Formula, Symmetry, Case, expt., Functional, Bulk modulus [GPa]
Ge5Si9, R3m, -, -, MACE-MPA-0 (machine-learned potential), 80
MgIn2HfO6, P-3m1, -, -, MACE-MPA-0 (machine-learned potential), 149
TaHf2C2Si, P3m1, -, -, PET-OMat-S (machine-learned potential), 200
ZrAlB4, Pmmm, -, -, PET-MAD-S 1.6 (machine-learned potential), 180
ordered Ga0.5Al0.5As, Pmn21, -, -, DFT-PBEsol, 71
CsSnI3, Pm-3m, on the lattice of CsSnBr3, -, PET-MAD-S 1.6+D3(BJ) (machine-learned potential), 42
cubic PbTiO3, Pm-3m, started as Pmmm, PbTiO3 (P4mm): bulk modulus = 81.56 GPa, DFT-PBE, 172
CdNiO2, R-3m, -, -, PET-OMat-S (machine-learned potential), 157
Li3PS2Se2, P21, -, -, PET-OMAD-S (machine-learned potential), 25
TiWCN, R3m, -, -, PET-OMat-S (machine-learned potential), 292
zinc-blende niobium nitride, -, -, "NbN (hexagonal epsilon-NbN, P63/mmc): bulk modulus = 373.3 GPa (ceramic, 300 K, ultrasonic interferometry)", DFT-r2SCAN, 241
ordered LiTa0.5Nb0.5O3, Pmm2, -, -, SevenNet-l3i5 (machine-learned potential), 117
manganese, Fm-3m, -, "Mn (I-43m): bulk modulus = 131 GPa (powder, X-ray diffraction in a diamond anvil cell to 42 GPa)", AM05, 314
cubic PbMoO3, -, -, -, PET-MAD-S 1.6 (machine-learned potential), 198
ThNi2, Fd-3m, constrained to the ThIr2 lattice, -, SevenNet-0 (machine-learned potential), 55
SiC, Imm2, -, SiC (phase not stated): bulk modulus = 220 GPa (approximate), DFT-PBE, 183
indium, Fm-3m, -, In (I4/mmm): bulk modulus = 41.8 GPa (synchrotron powder X-ray diffraction to 56 GPa), DFT-PBE, 35
magnesium tin nitride, I-42d, -, -, MACE-MPA-0 (machine-learned potential), 141
indium monotelluride, P63/mmc, -, InTe (I4/mcm): bulk modulus = 28.7 GPa (high-pressure diffraction), PBE+D3(BJ), 45
ordered W0.75Mo0.25TiSi2, Pm, -, -, SevenNet-l3i5 (machine-learned potential), 191
HfWC, Pnma, -, -, MACE-MPA-0 (machine-learned potential), 221
ordered Sc0.5In0.25Ga0.25N, Cmmm, -, -, SevenNet-l3i5 (machine-learned potential), 186
Nb3V3Ru2, R3m, -, -, PET-OMat-S (machine-learned potential), 210
aluminum nitride, -, -, bulk modulus = 207.9 GPa (hexagonal), DFT-PBE, 194